DFT results

tetragonal Sc2BN3 (space group P4/mmm, tetragonal)
functional: AM05
DOS near EF (about ±0.4 eV): 0.185 states/eV per atom

GeBiGa3Te7 (space group P3m1)
functional: r2SCAN+rVV10
DOS near EF (about ±0.4 eV): 0.361 states/eV per atom

trigonal Al3In3N4Sb2 (space group P3m1, trigonal)
functional: rev-vdW-DF2
DOS near EF (about ±0.4 eV): 0.201 states/eV per atom

monoclinic SnGeSi5C5 (space group Cm, monoclinic), +2% biaxial strain in the (001) plane, other dimensions held
functional: GGA-PBEsol
DOS near EF (about ±0.4 eV): 0.162 states/eV per atom
strain energy: 8.566 meV atom⁻¹
mean biaxial stress (tension positive): 3.914 GPa

rhombohedral GeSi6C7 (space group R3m, rhombohedral), at 6 GPa
functional: rev-vdW-DF2
DOS near EF (about ±0.4 eV): 0.209 states/eV per atom

hexagonal SnTlIn2Ti12 (space group P-6m2, hexagonal), +2.25% uniaxial strain along [0001], other dimensions held
functional: GGA-PBE
DOS near EF (about ±0.4 eV): 1.224 states/eV per atom

SmBCO (Sm-123), -3% biaxial strain in the (001) plane
functional: GGA-PBEsol
DOS near EF (about ±0.4 eV): 0.595 states/eV per atom
near-EF spin polarization: 57.58 %
highest spin moment of any atom: 4.878 μB
strain energy: 24.47 meV atom⁻¹
mean biaxial stress (tension positive): -10.53 GPa

orthorhombic MoW2Se9 (space group Cmmm, orthorhombic)
functional: GGA-PBEsol
DOS near EF (about ±0.4 eV): 0.777 states/eV per atom

orthorhombic PdPtFeCr (space group Pmm2, orthorhombic)
functional: GGA-PBEsol
DOS near EF (about ±0.4 eV): 0.950 states/eV per atom
highest spin moment of any atom: 2.813 μB

trigonal ReSnS2Se2 (space group P3m1, trigonal)
functional: PBE+D3(BJ)
DOS near EF (about ±0.4 eV): 0.470 states/eV per atom

rhombohedral Nb5ZrN6 (space group R32, rhombohedral), at 6 GPa
functional: GGA-PBE
DOS near EF (about ±0.4 eV): 0.292 states/eV per atom

Ni2MnIn (space group Pm-3m)
functional: GGA-PBEsol
DOS near EF (about ±0.4 eV): 0.725 states/eV per atom
near-EF spin polarization: -16.03 %
highest spin moment of any atom: 3.395 μB
experimental value: Ni2MnIn (Fm-3m): ordered moment 3.7 μB (for Mn, 15 K, XMCD)

filled skutterudite Fe4LaP12, -0.8% uniaxial strain along [111]
functional: GGA-PBE
DOS near EF (about ±0.4 eV): 0.307 states/eV per atom
strain energy: 0.810 meV atom⁻¹
σ_uniaxial (tensile > 0): -2.243 GPa

monoclinic Sn2Si4C5Ge (space group Pm, monoclinic)
functional: r²SCAN
DOS near EF (about ±0.4 eV): 0.077 states/eV per atom

Si6C (space group R3m), -2.25% uniaxial strain along [11-20]
functional: GGA-PBE
DOS near EF (about ±0.4 eV): 0.104 states/eV per atom

orthorhombic Ga8Ca3 (space group Immm, orthorhombic), -1% biaxial strain in the (001) plane
functional: r²SCAN
DOS near EF (about ±0.4 eV): 0.308 states/eV per atom
strain energy: 1.781 meV atom⁻¹
mean biaxial stress (tension positive): -1.378 GPa

cubic CsTe2O6 (space group Fd-3m, cubic)
functional: GGA-PBEsol
DOS near EF (about ±0.4 eV): 0.069 states/eV per atom

monoclinic WHfO4 (space group P21/c, monoclinic), +0.5% uniaxial strain along [010]
functional: LDA
DOS near EF (about ±0.4 eV): 0.554 states/eV per atom
strain energy: 0.074 meV atom⁻¹
σ_uniaxial (tensile > 0): 0.532 GPa

monoclinic VTa3O8 (space group P2/m, monoclinic), -1% biaxial strain in the (001) plane
functional: GGA-PBE
DOS near EF (about ±0.4 eV): 0.415 states/eV per atom
near-EF spin polarization: 34.84 %
highest spin moment of any atom: 1.984 μB
mean biaxial stress (tension positive): -2.380 GPa

rhombohedral MnCdSSe (space group R3m, rhombohedral), -2% biaxial strain in the (0001) plane
functional: GGA-PBEsol
DOS near EF (about ±0.4 eV): 0.246 states/eV per atom
highest spin moment of any atom: 4.061 μB
strain energy: 5.516 meV atom⁻¹
mean biaxial stress (tension positive): -2.119 GPa

monoclinic NbTiO4 (space group P21, monoclinic)
functional: r²SCAN
DOS near EF (about ±0.4 eV): 0.275 states/eV per atom
near-EF spin polarization: 61.88 %
highest spin moment of any atom: 0.753 μB

orthorhombic ordered TiSi0.5Ge1.5 (space group C222, orthorhombic), +2% biaxial strain in the (001) plane
functional: GGA-PBEsol
remark: doubtful: the average over energy may be far from the value at the Fermi level itself, and can even change the other way
DOS near EF (about ±0.4 eV): 0.364 states/eV per atom

orthorhombic AgHf2 (space group Fmmm, orthorhombic)
functional: GGA-PBE
DOS near EF (about ±0.4 eV): 0.507 states/eV per atom

rhombohedral Fe3Ru3S8 (space group R-3m, rhombohedral)
functional: GGA-PBEsol
DOS near EF (about ±0.4 eV): 1.038 states/eV per atom
near-EF spin polarization: -25.88 %
highest spin moment of any atom: 1.859 μB

trigonal Ga3In2YSc3Sb9 (space group P31m, trigonal)
functional: GGA-PBEsol
DOS near EF (about ±0.4 eV): 0.546 states/eV per atom

monoclinic NiCo2RuSi8 (space group P2/m, monoclinic)
functional: GGA-PBEsol
DOS near EF (about ±0.4 eV): 0.360 states/eV per atom

monoclinic FeTeS (space group P21/c, monoclinic), +2% uniaxial strain along [010]
functional: GGA-PBEsol
remark: doubtful
DOS near EF (about ±0.4 eV): 0.565 states/eV per atom

trigonal ordered SnS1.5Te0.5 (space group P3m1, trigonal), -1.2% biaxial strain in the (0001) plane
functional: PBE+D3(BJ)
DOS near EF (about ±0.4 eV): 0.284 states/eV per atom
strain energy: 2.567 meV atom⁻¹
mean biaxial stress (tension positive): -1.409 GPa

trigonal Al3B5Sb8 (space group P3m1, trigonal)
functional: PBE+D3(BJ)
DOS near EF (about ±0.4 eV): 0.365 states/eV per atom

monoclinic Fe2Mn (space group C2/m, monoclinic), -1.2% uniaxial strain along [001]
functional: GGA-PBEsol
DOS near EF (about ±0.4 eV): 1.150 states/eV per atom
highest spin moment of any atom: 1.380 μB
strain energy: 1.850 meV atom⁻¹
σ_uniaxial (tensile > 0): -4.635 GPa

orthorhombic TiZr2HfN4 (space group Cccm, orthorhombic)
functional: LDA
DOS near EF (about ±0.4 eV): 0.352 states/eV per atom

rhombohedral Co3RuSi8 (space group R-3m, rhombohedral), at 4 GPa
functional: LDA
DOS near EF (about ±0.4 eV): 0.335 states/eV per atom